DFT results

## Gd3Au7Sn3 in P6_3/m
DFT-r2SCAN results
V/N: 21.6 Å^3/atom
measured: volume = 21.01 Å³/atom (296 K, diffraction)

## Hf6RuIn2 in P-62m
DFT-r2SCAN results
interband contribution to ε_2 at 0.5 eV: 58
interband contribution to ε_2 at 0.75 eV: 41
interband contribution to ε_2 at 1 eV: 29
interband contribution to ε_2 at 1.25 eV: 24
interband contribution to ε_2 at 1.5 eV: 19
interband contribution to ε_2 at 2 eV: 16

## SrRu2As2 in I4/mmm
DFT-r2SCAN results
shear modulus of elasticity: 42.6 GPa
modulus of elasticity: 109 GPa
Poisson's ratio (μ): 0.28
crystallographic density D_x: 7.34 g/cm3
bulk modulus B: 73.3 GPa
universal elastic anisotropy (A_U): 1.8

## (S8)3(PBr3) in R3m
r2SCAN+rVV10 results
phosphorus 3p occupation number per atom: 2.7
sulfur 3p occupation number per atom: 4.1
bromine 4p occupation number per atom: 5.2
centroid of the occupied Br 4p PDOS (E_VBM = 0): -2.68 eV

## C20H14F2N2 in P2_1/c
DFT-HSE06 results
calculated E_g (direct): 2.50 eV
calculated electronic band gap E_g with SOC included: 2.46 eV

## La2Si2O7 in C2/m
DFT-r2SCAN results
remark: elastically unstable
stiffness coefficient c11: 267 GPa
stiffness coefficient c12: 84.1 GPa
stiffness coefficient c13: 93.0 GPa
stiffness coefficient c22: 157 GPa
stiffness coefficient c23: 98.4 GPa
stiffness coefficient c33: 145 GPa

## MgNi14Ir in Amm2
DFT-r2SCAN results
magnitude of the spin contribution to the iridium magnetic moment in the presence of SOC: 0.46 μ_B
total spin magnetic moment with spin-orbit coupling: 10.06 μB per formula unit

## Li2PdH2 in I4/mmm
DFT-r2SCAN results
stiffness coefficient c11: 81.3 GPa
stiffness coefficient c12: 32.6 GPa
stiffness coefficient c13: 20.7 GPa
stiffness coefficient c33: 122 GPa
stiffness coefficient c44: 35.2 GPa
stiffness coefficient c66: 27.6 GPa